PET-MAD-S 1.6 (machine-learned potential) run on orthorhombic ordered PtSi0.25Ge0.75 in Pmm2, #25 finished: volume = 20 Å³/atom
DFT-PBEsol run on hexagonal LaBr3 in P63/mmc, #194 finished: volume = 28 Å³/atom [measured: LaBr3 (P63/m): volume 30.98 Å³/atom (diffraction)]
DFT-PBEsol run on Ti2FePdAs2 in I-42d, at 2.5 GPa finished: volume = 15 Å³/atom
optPBE-vdW run on tetragonal Ta5MoSi4 in P4/m, #83 finished: volume = 16 Å³/atom
DFT-r2SCAN run on TmMg3 in Pm-3m finished: volume = 26 Å³/atom
PET-OMat-S (machine-learned potential) run on orthorhombic Co3Cu3Al2 in Amm2, #38 finished: volume = 12 Å³/atom
PET-OMAD-S (machine-learned potential) run on trigonal SiC in P3m1, #156, +1% uniaxial strain along [1-100] finished: volume = 10 Å³/atom [measured: unstrained SiC (R3m): volume 10.36 Å³/atom (diffraction)]
PBEsol+D4 run on Cs2AuH5 in I4mm, -1% biaxial strain in the (001) plane finished: volume = 21 Å³/atom
MACE-MPA-0 (machine-learned potential) run on CrPt5P in P4/mmm finished: volume = 15 Å³/atom
HSE12 run on hexagonal Hf2Si in P-62m, #189 finished: volume = 19 Å³/atom
DFT-PBEsol run on tetragonal Co3AuN in P-4m2, #115 (remark: not the ground state) finished: volume = 11 Å³/atom
EAM (force field) run on rhombohedral Co5Pt2Ni in R3m, #160 finished: volume = 12 Å³/atom
PET-MAD-S 1.6 (machine-learned potential) run on trigonal CaMg5As4 in P-3m1, #164, +2% biaxial strain in the (0001) plane finished: volume = 23 Å³/atom
DFT-PBEsol run on orthorhombic Au3Cu in Imm2, #44 finished: volume = 16 Å³/atom [measured: Au3Cu (Pm-3m): volume 15.58 Å³/atom (diffraction)]
MACE-MPA-0 (machine-learned potential) run on tetragonal CdSiP2 in I-42d, #122, -1.5% biaxial strain in the (001) plane finished: volume = 22 Å³/atom
vdW-DF3-opt2 run on CaAgBi in P63mc, at 4 GPa finished: volume = 24 Å³/atom
BEEF-vdW run on MAX-phase Nb2GaC, +1% uniaxial strain along [0001] finished: volume = 15 Å³/atom
vdW-DF3-opt1 run on tetragonal Ca2Au2STeF2 in P4mm, #99 finished: volume = 18 Å³/atom
DFT-r2SCAN run on tetragonal FeNi9Cu2 in P4/mmm, #123 finished: volume = 11 Å³/atom
DFT-PBEsol run on orthorhombic TaRuCuPt in Pmmm, #47 finished: volume = 14 Å³/atom
PET-OMat-S (machine-learned potential) run on rhombohedral Sn2Ge2SSeTe2 in R3m, #160 finished: volume = 28 Å³/atom
DFT-PBEsol run on tetragonal LiSr2AgO4 in P4/mmm, #123 finished: volume = 14 Å³/atom
PET-MAD-S 1.6 (machine-learned potential) run on Si in Pm-3m, +0.75% biaxial strain in the (001) plane finished: volume = 16 Å³/atom [measured: unstrained Si (Fd-3m): volume 20.02 Å³/atom (300 K, diffraction)]
rVV10 run on monoclinic ZrMo2Se4Te2 in Cm, #8 finished: volume = 24 Å³/atom